* hexagonal NbSe2 (niobium(IV) selenide) (space group P63/mmc, hexagonal): DFT-r2SCAN volumetric mass density 5.426 g/cm³, mean nearest-neighbour distance 2.606 angstrom, a-axis length 3.510 angstrom, length of lattice vector c 14.39 angstrom, mean Nb-site bond distance (CN = 6) 2.606 angstrom [observed: density 6.28 g/cm³, a = 3.5 Å (2H, quoted as in-plane atomic spacing)]
* monoclinic V5Ga (space group P2/m, monoclinic): DFT-r2SCAN volumetric mass density 6.699 g/cm³, mean nearest-neighbour distance 2.525 angstrom, average distance between Ga and its 14 nearest neighbours 2.784 angstrom
* Ta2PdSi2 (space group Immm): DFT-r2SCAN volumetric mass density 11.61 g/cm³, mean nearest-neighbour distance 2.478 angstrom, a-axis length 3.773 angstrom, b lattice parameter 5.197 angstrom, length of lattice vector c 7.650 angstrom, mean Ta-site bond distance (CN = 15) 2.961 angstrom
* hexagonal YCuSn (space group P63mc, hexagonal): DFT-r2SCAN volumetric mass density 6.979 g/cm³, mean nearest-neighbour distance 2.764 angstrom, a-axis length 4.512 angstrom, length of lattice vector c 7.319 angstrom, mean Cu-site bond distance (CN = 7) 2.826 angstrom [observed: a = 4.513, c = 7.274 Å (powder and single-crystal XRD)]
* orthorhombic WMoCuPt (space group Pmmm, orthorhombic): DFT-r2SCAN volumetric mass density 15.36 g/cm³, mean nearest-neighbour distance 2.650 angstrom, a-axis length 3.668 angstrom, b lattice parameter 3.827 angstrom, length of lattice vector c 4.147 angstrom, mean Cu-site bond distance (CN = 12) 2.746 angstrom
* trigonal Pt4S5Te3 (space group P3m1, trigonal): r²SCAN+rVV10 volumetric mass density 8.320 g/cm³, mean nearest-neighbour distance 2.501 angstrom, a-axis length 3.687 angstrom, length of lattice vector c 22.44 angstrom, d_avg (Pt site to first-shell neighbours) 2.494 angstrom
* HfTiAg (space group P4/nmm): DFT-r2SCAN volumetric mass density 9.875 g/cm³, mean nearest-neighbour distance 2.890 angstrom, a-axis length 3.112 angstrom, length of lattice vector c 11.61 angstrom, mean Ag-site bond distance (CN = 13) 3.036 angstrom
* rhombohedral SrCu2Ga (space group R-3m, rhombohedral): DFT-r2SCAN volumetric mass density 5.695 g/cm³, mean nearest-neighbour distance 2.605 angstrom, a-axis length 4.244 angstrom, length of lattice vector c 15.95 angstrom, mean Ga-site bond distance (CN = 6) 2.474 angstrom [observed: a = 4.271, c = 15.925 Å (diffraction)]
* CoTe2 (space group Pa-3): DFT-r2SCAN volumetric mass density 8.393 g/cm³, mean nearest-neighbour distance 2.591 angstrom, a-axis length 6.288 angstrom, average distance between Co and its 6 nearest neighbours 2.591 angstrom [observed: a = 6.318 Å (pyrite, synthesized under high pressure); CoTe2 (marcasite, Pnnm): density 8 g/cm³ (from X-ray cell)]
* trigonal SrAlZn2Si2 (space group P-3m1, trigonal): DFT-PBEsol volumetric mass density 4.484 g/cm³, mean nearest-neighbour distance 2.653 angstrom, a-axis length 4.288 angstrom, length of lattice vector c 7.010 angstrom, mean Al-site bond distance (CN = 12) 2.825 angstrom
* cubic IrPS (space group P213, cubic): DFT-HSE06 volumetric mass density 9.461 g/cm³, mean nearest-neighbour distance 2.220 angstrom, a-axis length 5.638 angstrom, average distance between S and its 4 nearest neighbours 2.335 angstrom [observed: IrPS (pyrite type): density 9.4 g/cm³ (298 K, X-ray density)]
* La2InCd (space group P4/mmm): DFT-r2SCAN volumetric mass density 6.805 g/cm³, mean nearest-neighbour distance 3.421 angstrom, a-axis length 3.913 angstrom, length of lattice vector c 8.051 angstrom, mean Cd-site bond distance (CN = 8) 3.421 angstrom
* tetragonal Hf2TaAl (space group P4/mmm, tetragonal): DFT-r2SCAN volumetric mass density 12.18 g/cm³, mean nearest-neighbour distance 2.980 angstrom, a-axis length 4.343 angstrom, length of lattice vector c 4.082 angstrom, mean Ta-site bond distance (CN = 12) 3.011 angstrom
* HfZrPt2S8 (space group C2/m): r²SCAN+D3(BJ) volumetric mass density 6.161 g/cm³, mean nearest-neighbour distance 2.464 angstrom, a-axis length 22.99 angstrom, b lattice parameter 3.590 angstrom, length of lattice vector c 6.216 angstrom, lattice angle β of the conventional cell 105.7 deg
* tetragonal Hf2Au3Rh (space group P4mm, tetragonal): DFT-r2SCAN volumetric mass density 16.37 g/cm³, mean nearest-neighbour distance 2.821 angstrom, a-axis length 3.505 angstrom, length of lattice vector c 8.676 angstrom, mean Rh-site bond distance (CN = 10) 2.849 angstrom
* cubic K2ZrTeO6 (space group Fm-3m, cubic): DFT-r2SCAN volumetric mass density 5.021 g/cm³, mean nearest-neighbour distance 2.127 angstrom, a-axis length 8.041 angstrom, mean Zr-site bond distance (CN = 6) 2.093 angstrom
* cubic perovskite strontium metasilicate, +3% [110] uniaxial strain: DFT-r2SCAN volumetric mass density 5.433 g/cm³, mean nearest-neighbour distance 1.985 angstrom, minimum first-shell distance around Sr 2.592 angstrom, distance from strontium to the furthest atom in its first coordination sphere 2.667 angstrom, mean transverse strain ε_trans -0.553 % [observed: unstrained SrSiO3 (hexagonal SrSiO3): density 3.65 g/cm³ (single crystal)]
* cubic Ta6PdSb (space group Pm-3, cubic): DFT-r2SCAN volumetric mass density 15.28 g/cm³, mean nearest-neighbour distance 2.675 angstrom, a-axis length 5.227 angstrom, mean Ta-site bond distance (CN = 14) 3.037 angstrom
* Rb2CuBr3Cl (space group Amm2): DFT-r2SCAN (remark: not the ground state) volumetric mass density 3.314 g/cm³, mean nearest-neighbour distance 2.663 angstrom, a-axis length 4.430 angstrom, b lattice parameter 10.52 angstrom, length of lattice vector c 10.96 angstrom, mean Cu-site bond distance (CN = 4) 2.394 angstrom
* Cu2Hg2In2Te3S3 (space group P1): DFT-r2SCAN volumetric mass density 6.303 g/cm³, mean nearest-neighbour distance 2.449 angstrom, a-axis length 7.339 angstrom, b lattice parameter 7.374 angstrom, length of lattice vector c 7.377 angstrom, average distance between Te and its 4 nearest neighbours 2.698 angstrom
* triclinic In2GaAlSbP3 (space group P1, triclinic): DFT-r2SCAN volumetric mass density 4.511 g/cm³, mean nearest-neighbour distance 2.454 angstrom, a-axis length 5.856 angstrom, b lattice parameter 5.862 angstrom, length of lattice vector c 7.101 angstrom, average distance between P and its 4 nearest neighbours 2.484 angstrom
* monoclinic In6AsPS4 (space group C2/m, monoclinic): DFT-r2SCAN volumetric mass density 5.813 g/cm³, mean nearest-neighbour distance 2.768 angstrom, a-axis length 20.47 angstrom, b lattice parameter 3.972 angstrom, length of lattice vector c 6.884 angstrom, lattice angle β of the conventional cell 109.6 deg
* monoclinic MgAg2SiSe2S2 (space group Pc, monoclinic): DFT-PBEsol volumetric mass density 4.500 g/cm³, mean nearest-neighbour distance 2.305 angstrom, a-axis length 6.647 angstrom, b lattice parameter 7.008 angstrom, length of lattice vector c 10.19 angstrom, lattice angle β of the conventional cell 130.3 deg
* monoclinic Li2ZnSnSe2Te2 (space group C2, monoclinic): DFT-r2SCAN volumetric mass density 4.591 g/cm³, mean nearest-neighbour distance 2.551 angstrom, a-axis length 13.83 angstrom, b lattice parameter 5.962 angstrom, length of lattice vector c 5.917 angstrom, lattice angle β of the conventional cell 115.0 deg